Computed values

At the DFT (r2SCAN) level, intermetallic ZrZnGa$_{2}$ (No. 139) shows an atomic volume of 16.9 A^3/atom. According to hybrid DFT (HSE06), Ta$_{2}$SbO$_{6}$F$_{3}$ (No. 5) has a computed smallest direct gap of 5.49 eV. According to DFT (r2SCAN), a (001)-oriented LiCuNi$_{8}$Co$_{8}$Ga$_{6}$O$_{32}$ surface (No. 115) (slab: large) has an E$_{ads}$ of OH (r2SCAN) of 0.49 eV. At the DFT (r2SCAN) level, ZrTc2 (P63/mmc) shows a net magnetic moment μ of 0.00 μ_B/atom. At the DFT (r2SCAN) level, Sc$_{2}$Zr$_{3}$H$_{4}$S$_{2}$ (No. 139) shows a net magnetic moment μ of 0.00 μ_B/atom. At the DFT (r2SCAN) level, the V$_{\mathrm{Pt}}^{0}$ defect in intermetallic ThPt$_{3}$Be$_{2}$ (No. 191) shows a change in net spin moment caused by a single vacancy of -0.29 μ_B. According to r²SCAN+rVV10, KLiSi10O21 (P2/c) has a modulus of rigidity (G) of 37 GPa and a Young's modulus of 86 GPa. At the DFT (LDA) level, Ta$_{3}$ZnSi$_{5}$ (tantalum zinc silicide) (No. 5) shows a modulus of rigidity (G) of 135 GPa and a Young's modulus of 329 GPa. According to DFT (r2SCAN), a (001)-oriented Ta$_{2}$Si$_{3}$As surface (No. 11) has a r²SCAN ΔE$_{ads}$(H) of -0.52 eV, a r²SCAN ΔE$_{ads}$(S) of -1.61 eV and a hydrogen adsorption energy minus sulfur adsorption energy with the r2SCAN meta-GGA functional of 1.09 eV. According to RPBE, the (001) facet of NaB$_{6}$ (sodium boride) (No. 65) has an adsorption energy of intact N$_{2}$ (RPBE) of -0.18 eV. At the hybrid DFT (HSE06) level, CuP$_{2}$O$_{6}$ (No. 13) shows a net magnetic moment μ of 0.00 μ_B/atom. According to DFT (r2SCAN), intermetallic NaYSn (No. 189) has a bulk modulus B of 47 GPa. At the DFT (r2SCAN) level, CrNb$_{5}$Se$_{8}$ (chromium niobium selenide) (No. 6) shows a bulk modulus B of 65 GPa. At the DFT (r2SCAN) level, the (110) surface of ScNiRh2B (P4/mmm) (no spin) shows a work function of 3.84 eV. At the DFT (r2SCAN) level, AuInO2 (R-3m) shows a net magnetic moment μ of 0.00 μ_B/atom. According to DFT (r2SCAN), a (001)-oriented intermetallic Sc$_{4}$Ag$_{3}$Ga surface (No. 123) has a surface formation energy of 1.50 J/m2. According to DFT (r2SCAN), Ta$_{2}$O$_{3}$ (tantalum oxide) (No. 123) has a formation energy from the elements of -2.54 eV/atom. According to RPBE, a (10-11)-oriented Th$_{2}$(CN$_{2}$)N$_{2}$ surface (No. 164) has a RPBE-calculated adsorption energy E$_{ads}$ for NH$_{3}$ of -0.45 eV. At the DFT (r2SCAN) level, a (10-14)-oriented intermetallic Ti$_{3}$Nb$_{2}$Ru$_{2}$ surface (No. 166) shows a surface formation energy of 2.55 J/m2. At the hybrid DFT (HSE06) level, AlWO$_{4}$ (aluminum tungsten oxide) (No. 12) shows a formation energy from the elements of -2.52 eV/atom. At the G0W0 with spin-orbit coupling level, Na$_{3}$Mg$_{2}$NbO$_{6}$ (sodium magnesium niobium oxide) (No. 12) shows a computed bandgap energy of 6.36 eV. At the DFT (PBEsol) level, intermetallic YFe$_{24}$Ni$_{23}$ (No. 69) shows an atomic volume of 11.1 A^3/atom. At the r²SCAN+rVV10 level, CdCN$_{2}$ (No. 166) shows a D$_{calc}$ of 4.86 g/cm3, an energy relative to competing phases of -27 meV per atom and a cohesive energy of 4.71 eV/atom. At the RPBE level, Sm$_{3}$Ru$_{4}$Ge$_{13}$ (samarium ruthenium germanide) (No. 223) (compare: mixture) (remark: 4f levels left out) shows a volume V from the Hammer–Hansen–Nørskov functional (RPBE) of 19.27 A^3/atom and a RPBE enthalpy of formation ΔH$_{f}$ at 0 K of -0.408 eV/atom. In the lab, it shows a volume of 18.32 Å³/atom (diffraction).